With MVS, we obtain for La2CoAg (#10) a density of states within about 0.2 eV of the Fermi level of 0.886 states/eV per atom and a mean Fermi velocity of 3.519 10⁵ m/s.
With r²SCAN, we obtain for aluminum hydride (#167) (at 5 GPa) a volume of 7 Å³/atom. Experimentally, AlH3 (Pnnm) at ambient pressure has a volume of 9.52 Å³/atom (293 K, diffraction).
With PBEsol+DMFT, we obtain for NbSe2 (R3m) a largest lasting moment of a d shell in the paramagnet of 0.282 μB, a largest instantaneous moment of a d shell of 1.716 μB and a mass enhancement of the quasiparticles of 1.159.
With WC, we obtain for Ti2Rh8Zn3InGa2 (#139) a density of states within about 0.4 eV of the Fermi level of 0.262 states/eV per atom.
Calculations on Si5C3 (#115) with HSE (remark: doubtful) yield a density of states within about 0.2 eV of the Fermi level of 0.090 states/eV per atom.
Calculations on MnRu2Co3 (C2/m) with r²SCAN yield a magnetic moment of 1.8 μB/atom.
Calculations on Ag4HF3 (Pm-3m) with PET-MAD-S 1.6 (machine-learned potential) yield a volume of 14 Å³/atom.
With GGA-PBEsol, we obtain for Ba4Bi2Se (#139) (remark: doubtful: the gap is so narrow that the bands may be inverted) an electron effective mass of 0.07 m_e.
Calculations on K2CdGe (#63) with GGA-PBEsol yield a lowest optical phonon at the zone centre (negative if imaginary) of 54.23 cm⁻¹.
With GFN1-xTB (tight binding), we obtain for moissanite-6H (silicon carbide) (+1.5% shear strain between [1-100] and [11-20]) (remark: doubtful) an electron effective mass of 0.61 m_e. As measured, unstrained SiC (6H, P63mc) has an electron mass of 0.69 m_e.
With SevenNet-l3i5 (machine-learned potential), we obtain for TiMoIr2Co4 (#65) a formation energy of -0.3 eV/atom.
Calculations on Ca2ZnSn2 (#12) with vdW-DF-C09 (remark: doubtful: it includes the strain energy of another functional's geometry) yield a formation energy of -0.6 eV/atom.
With HLE17, we obtain for SnSi5C6 (P-4m2) an electron effective mass of 0.33 m_e.
With PET-OMat-S (machine-learned potential), we obtain for Zr4Ir2Co (#166) a volume of 19 Å³/atom.
With GGA-PBEsol, we obtain for Ca2IrInO6 (C2/m) a formation energy of -1.9 eV/atom.
With WC, we obtain for BiSbOS2 (#36) a hole mass (harmonic mean over directions) of 0.533 m_e.
Calculations on MgTiTe2 (#194) with r²SCAN yield a density of 5.681 g/cm³, a mean distance to the nearest neighbour of 2.873 Å, a lattice constant a of 3.978 Å, a lattice constant c of 13.96 Å and a mean distance from the Ti site to its 6 nearest neighbours of 2.862 Å.
With EAM (force field), we obtain for Co2Pt3 (#12) a volume of 13 Å³/atom.
Calculations on AsSF (#4) with rVV10 yield a volume of 19 Å³/atom.
With r²SCAN, we obtain for ordered Ag2CdSi0.5Ge0.5S4 (#6) (+1% biaxial strain in the (001) plane) a hole mass (harmonic mean over directions) of 1.015 m_e, an energy relative to the unstrained cell of 0.984 meV/atom and a mean in-plane stress, positive in tension of 0.730 GPa.
Calculations on KMnCl3 (Pm-3m) with r2SCAN+rVV10 yield a volume of 24 Å³/atom.
With r²SCAN, we obtain for MoCo7 (#47) a density of states within about 0.2 eV of the Fermi level of 0.759 states/eV per atom, a spin polarisation near the Fermi level of -34.98 % and a largest spin moment on one atom of 1.964 μB.
Calculations on Ge2ZrSnO6 (#6) with DFT-LDA yield a calculated band gap of 2.3 eV.
Calculations on Sn3CGe2 (P-4m2) (+1.5% uniaxial strain along [001], other dimensions held) with PET-OMAD-S (machine-learned potential) yield an energy relative to the unstrained cell of 1.636 meV/atom and a uniaxial stress, positive in tension of 1.458 GPa.
Calculations on Cd4BeS5 (#119) with r²SCAN yield an elastic constant C13 of 59.08 GPa, an elastic constant C33 of 94.37 GPa, an elastic constant C44 of 27.31 GPa, a Poisson's ratio (Hill average) of 0.356, a longitudinal speed of sound in a polycrystal of 4.593 km/s and a transverse speed of sound in a polycrystal of 2.172 km/s.
Calculations on MgMnCoPt (#216) with GGA-PBEsol yield a formation energy of -0.2 eV/atom.
With DFT-LDA, we obtain for Al2GeSe (#122) (-2.4% biaxial strain in the (001) plane) an electron effective mass of 0.33 m_e.
Calculations on Y3Ru2Au (#123) with PET-OMat-S (machine-learned potential) yield a formation energy of -0.5 eV/atom.
With HSE, we obtain for PbGe3 (P-4m2) (+1% biaxial strain in the (110) plane) a calculated band gap of 0.0 eV.
Calculations on BaMn2PSb (#107) (spins ferromagnetic) with GGA-PBEsol yield a volume of 20 Å³/atom.
Calculations on SnMo2Se4Te2 (#156) with HSEsol yield a calculated band gap of 0.0 eV.
With MACE-MPA-0 (machine-learned potential), we obtain for K2AuCuSe2 (#12) (+0.75% biaxial strain in the (010) plane) a volume of 33 Å³/atom.